| compound | space group | system | experimental value | method | bulk modulus [GPa] |
|---|---|---|---|---|---|
| TaVC₂ | No. 123 | in the TaNbC₂ lattice | - | PET-OMAD-S (machine-learned potential) | 206 |
| h-BN | P63/mmc | - | bulk modulus 27.4 GPa (hexagonal layered, AA' stacking, 300 K, high-pressure powder XRD in diamond anvil cell) | rev-vdW-DF2 | 138 |
| Cs₃Bi | No. 225 | - | - | r²SCAN | 10 |
| YPdBi | F-43m | on the lattice of YNiBi | - | r²SCAN | 139 |
| Mg2CdZnS4 | P4/mmm | - | - | SevenNet-l3i5 (machine-learned potential) | 75 |
| Ga₃NPAs | No. 156 | - | - | PET-OMAD-S (machine-learned potential) | 89 |
| ScGaN₂ | No. 123 | in the ScAlN₂ lattice | - | PET-OMAD-S (machine-learned potential) | 231 |
| GeSnN₂ | No. 166 | - | - | SevenNet-l3i5 (machine-learned potential) | 213 |
| SnGe7Si4 | P3m1 | - | - | PET-MAD-S 1.6 (machine-learned potential) | 68 |
| WSe₃ | No. 221 | - | - | PBEsol | 84 |
| ScN | No. 186 | in the InN lattice | ScN (Fm-3m): bulk modulus 221 GPa (powder, synchrotron XRD in a diamond anvil cell to 53.9 GPa) | PBEsol | 101 |
| Ba₃ZrSn₂O₉ | No. 164 | - | - | rigid-ion Morse (force field) | 161 |
| cubic SrZrO3 | Pm-3m | - | SrZrO3 (Pnma): bulk modulus 157 GPa (powder, quoted from McKnight et al. and Knight and Bull) | LAK | 163 |
| W | Im-3m | - | bulk modulus 323.2 GPa (300 K) | rev-vdW-DF2 | 311 |
| VSiC2 | P63mc | - | - | PBEsol | 211 |
| InGaN₂ | No. 156 | - | - | PBEsol | 154 |
| CoZnO₂ | No. 156 | - | - | PET-OMat-S (machine-learned potential) | 133 |
| MoMn₃Ge₄ | No. 146 | - | - | MACE-MPA-0 (machine-learned potential) | 103 |
| In₂PAs | No. 156 | - | - | RPBE | 49 |
| HfZr2CrN4 | C2/m | - | - | PET-OMat-S (machine-learned potential) | 242 |
| Li₂InCd | No. 225 | P = 2 GPa | - | PBEsol | 46 |
| fcc Rh | - | - | bulk modulus 266.5 GPa (300 K) | r²SCAN | 282 |
| RuNi₂Si₆ | No. 164 | - | - | SevenNet-0 (machine-learned potential) | 152 |
| cubic CsCdCl₃ | No. 221 | - | - | PBEsol | 36 |